DFT results

Sn₂CuAgSe₄ (Fmm2) by r²SCAN+rVV10 → average Bader volume of Ag 22.7 Å^3, average Bader volume of Cu 15.4 Å^3, average Bader volume of Sn 23.1 Å^3, average Bader volume of Se 29.4 Å^3
Sn₆Ti₆Hf (P6/mmm) by r²SCAN → average Bader charge of Hf 1.30 e, average Bader charge of Ti 0.92 e, average Bader charge of Sn -1.14 e
AgPSe₄ (C2/c) by HSE → calculated Eg 1.15 eV
BaSrCuSi (R3m) by r²SCAN+rVV10 → EFG Vzz (Si) -0.62 ×10²¹ V/m², quadrupole asymmetry parameter for silicon 0.00
C₂₆H₂₀B₂Br₂N₄O₄ (P1̄) by HSE → calculated Eg 1.86 eV
Rb2KGdCl6 (Fm-3m) by r²SCAN+rVV10 → mean atomic volume 34.0 Å³ per atom
In₂TeCl (Pmmn) by r²SCAN+rVV10 → real part of the relative permittivity at 633 nm 9.6, Im(ε) at 633 nm 8.6
C₁₈H₁₂O₄S₄ (P1̄) by r²SCAN+rVV10 → calculated Eg 2.34 eV
Mo₂RbCs₃O₈ (P3̄m1) by r²SCAN → hole effective mass mh* in the (001) plane 25 m_e, hole eff. mass (c direction) 12 m_e
CuSCN (P63mc) by r²SCAN → electron effective mass in the ab plane 2.6 m_e, electron effective mass along [001] 0.37 m_e
Cr₂BaK₂O₈ (R3̄m) by r²SCAN → occupation n_2p per O atom 4.8, barycentre of the filled part of the O 2p band referenced to the valence band edge Ev -1.76 eV
Sc6IrPd5 (Cmmm) by r²SCAN → D(EF) with spin-orbit interaction 0.59 per eV per atom
ScZr2Ir2 (Cmcm) by r²SCAN → total spin magnetization with SOC 0.28 μB per formula unit
Ag3Au4Ge (I4/mmm) by r²SCAN → imaginary dielectric function ε2 (interband only) at 0.5 eV 89, imaginary dielectric function ε2 (interband only) at 0.75 eV 39, imaginary dielectric function ε2 (interband only) at 1 eV 37, imaginary dielectric function ε2 (interband only) at 1.25 eV 37, imaginary dielectric function ε2 (interband only) at 1.5 eV 22, imaginary dielectric function ε2 (interband only) at 2 eV 15
BiBa₂Li₂P (P6̄m2) by r²SCAN+rVV10 → electron effective mass m* 0.42 m_e
BaBr₃ (P2₁/m) by r²SCAN+rVV10 → reflectance (λ = 450 nm) 35 %, reflectance (λ = 550 nm) 37 %, reflectance (λ = 633 nm) 38 %, reflectance (λ = 650 nm) 38 %
ScSrSi (P4/nmm) by r²SCAN → average Bader volume of Sr 22.6 Å^3, average Bader volume of Sc 14.2 Å^3, average Bader volume of Si 44.9 Å^3
Ga₃Zn₄AuCa₂ (P4̄m2) by r²SCAN → average Bader charge of Ca 1.41 e, average Bader charge of Au -1.01 e, average Bader charge of Zn -0.16 e, average Bader charge of Ga -0.39 e
YAB (YAl₃B₄O₁₂) (R32) by HSE → calculated Eg 7.37 eV; vs experiment: optical gap = 7.29 eV (vacuum-ultraviolet transmission cutoff)
CoGeO3 (R-3) by r²SCAN+U → magnetization M 0.00 μB/atom
CaCuC₂O₆ (P1̄) by r²SCAN → band gap pressure coefficient -47.3 meV/GPa, calculated dE_g/d ln V 3.39 eV, calculated V(∂Eg^dir/∂V) 3.02 eV, volume scaling exponent of the magnetic moment 0.12, K 71.7 GPa
ErTl₃Br₆ (C2) by HSE (remark: 4f levels left out) → calculated direct band gap 4.03 eV
FeZnBaF₇ (P2₁/c) by r²SCAN+U → size of the Zn NMR quadrupolar coupling CQ 12.7 MHz, highest nuclear quadrupole resonance frequency of zinc 3.81 MHz, EFG Vzz (Fe) -1.94 ×10²¹ V/m², quadrupole asymmetry parameter for iron 0.19
RuZr₄Sc (C2/m) by r²SCAN → N(EF) 0.78 per eV per atom